First-principles data

Calculations on orthorhombic TaRu₂ in Pnma with r²SCAN+rVV10 yield a bulk modulus of 288 GPa.

Calculations on layered LiCrO₂ in R3̄m (temperature: 300) with Boltzmann equation in r²SCAN+U yield a mean width of the phonons, as a share of their frequency, at 300 K by the Boltzmann equation in r2SCAN+U of 2.35 % and a share of the lattice thermal conductivity that is tunnelling between modes at 300 K by the Boltzmann equation in r2SCAN+U of 1.56 %.

With r²SCAN, for the best-conducting or the mean polarisation, we obtain for tetragonal Mn₃Co₄Si in I4/mmm (remark: above a zero of ε1 at 1.42 eV that is too damped to count) an energy of the lowest plasmon for the best-conducting or the mean polarisation of 17.36 eV.

With r²SCAN+rVV10, we obtain for chalcopyrite CuGaS2 in I-42d a lattice thermal conductivity along a at 300 K by the Boltzmann equation in r2SCAN of 12.04 W/(m K), a lattice thermal conductivity along b at 300 K by the Boltzmann equation in r2SCAN of 12.04 W/(m K), a lattice thermal conductivity along c at 300 K by the Boltzmann equation in r2SCAN of 13.53 W/(m K), a free path beyond which half of the heat is carried at 300 K by the Boltzmann equation in r2SCAN of 230.8 nm, a mean lattice thermal conductivity with one isotope of each element at 300 K by the Boltzmann equation in r2SCAN of 12.63 W/(m K) and a share of the heat-carrying phonons' scattering that is by four-phonon collisions at 300 K by the Boltzmann equation in r2SCAN of 14.0 %. When it is measured, the thermal conductivity is 9.3 W/(m K) (295 K).

Calculations on orthorhombic KHg(OCN)₃ in Pnma with HSE06 yield a volume of 17.6 Å³ per atom. Experiment gives it a volume of 16.33 Å³/atom (diffraction).

With PBEsol, we obtain for ThMg in P4/nmm a magnetic moment of 0.00 μB per atom.

Calculations on a (100) slab of tetragonal CuInSnSe₄ in I4̄ with r²SCAN yield a surface energy of 0.40 J/m².

Calculations on the (011) surface of Ti2V2O7 in P-1 with r²SCAN yield a surface energy of 1.12 J/m².

With r²SCAN+rVV10, without spin-orbit coupling, over all directions, we obtain for monoclinic Ag₃VO₄ an electron effective mass of 1.61 electron masses.

With r²SCAN+U, we obtain for orthorhombic MgNiSiO₄ in Pnma a largest atomic moment of 1.72 μB, a magnetisation of 0.00 T and a lead of parallel spins over the best other order of -10 meV per magnetic atom.

With r²SCAN+rVV10, we obtain for the (001) surface of BiSb3S6 in P21/m an ionization energy of 6.09 eV.

With Boltzmann equation in r²SCAN+U, we obtain for rhombohedral MoF₃ in R3̄c a share of the lattice thermal conductivity that is tunnelling between modes at 300 K by the Boltzmann equation in r2SCAN+U of 4.47 % and a mean width of the phonons, as a share of their frequency, in r2SCAN+U at 300 K of 2.4 %.

With r²SCAN, we obtain for orthorhombic CaNb₂O₄ in Pbcn (temperature: 300) a lattice thermal conductivity in its best direction at 300 K by the Boltzmann equation in r2SCAN of 22.04 W/(m K), a mean lattice thermal conductivity with one isotope of each element at 300 K by the Boltzmann equation in r2SCAN of 15.38 W/(m K), a share of the heat-carrying phonons' scattering that is by four-phonon collisions at 300 K by the Boltzmann equation in r2SCAN of 3.9 %, a free path beyond which half of the heat is carried at 300 K by the Boltzmann equation in r2SCAN of 33.3 nm, a lattice thermal conductivity along a at 300 K by the Boltzmann equation in r2SCAN of 4.49 W/(m K) and a lattice thermal conductivity along b at 300 K by the Boltzmann equation in r2SCAN of 18.83 W/(m K).

Calculations on a (121) slab of tetragonal Cd₄MnTe₅ in I4̄ with r²SCAN yield a surface energy of 0.40 J/m².

With DD-r²SCANH with spin-orbit coupling, we obtain for Mg2GeSiAs4 in I-4 a theoretical band gap of 1.89 eV.

Calculations on tetragonal Na₄IrO₅ in I4 with r²SCAN yield a magnetic moment of 0.00 μB per atom.

Calculations on orthorhombic Co₅Ni₃ in Cmmm with r²SCAN, for the best-conducting or the mean polarisation (remark: above a zero of ε1 at 6.36 eV that is too damped to count) yield an energy of the lowest plasmon for the best-conducting or the mean polarisation of 11.98 eV.

Calculations on monoclinic MgCoGe₂O₆ in C2/c with r²SCAN+U yield a formation energy of -2.06 eV per atom.

Calculations on cubic ScZr₆N₈ in Fm3̄m with r²SCAN yield a density of 6.25 g/cm³, an energy above competing phases of 28 meV/atom, a cohesive energy of 7.00 eV/atom and a states at Fermi level of 0.16 per eV per atom.

With HSE06, we obtain for orthorhombic LiNiMnO₄ in Imma a theoretical band gap of 2.14 eV.

Calculations on CaPtIn2 in Cmcm with r²SCAN yield a highest vibration at Γ, without the longitudinal shift of 196 cm⁻¹, a lowest optical vibration of 69 cm⁻¹ and a frequency of Ca in step with its own copies of 157.1 cm⁻¹.

With PBEsol, we obtain for monoclinic FeCoSn₂ in P2/m a bulk modulus of 131 GPa.

With r²SCAN, we obtain for tetragonal Cu₃SbSe₄ in I4̄2m a formation energy of -0.23 eV per atom. When it is measured, the formation enthalpy is -178.6 kJ/mol (powder, 298 K, EMF).

With r²SCAN, we obtain for a (410) slab of orthorhombic Zr₂Ni₃P₃ in Pnma (no spin) a surface energy of 1.62 J/m².